Simulation summary

1. SnGe2C2 in Imm2: r²SCAN E_f 1.1 eV atom⁻¹
2. C8H8BrNO2 in P21: r2SCAN+D3(BJ) (remark: doubtful: two programs disagree under rVV10) lattice parameter along the a axis 3.851 Å; vs experimental value: a = 3.985, b = 9.108, c = 12.141 Å (single crystal, 296 K, single-crystal X-ray diffraction, on the paper's own axes)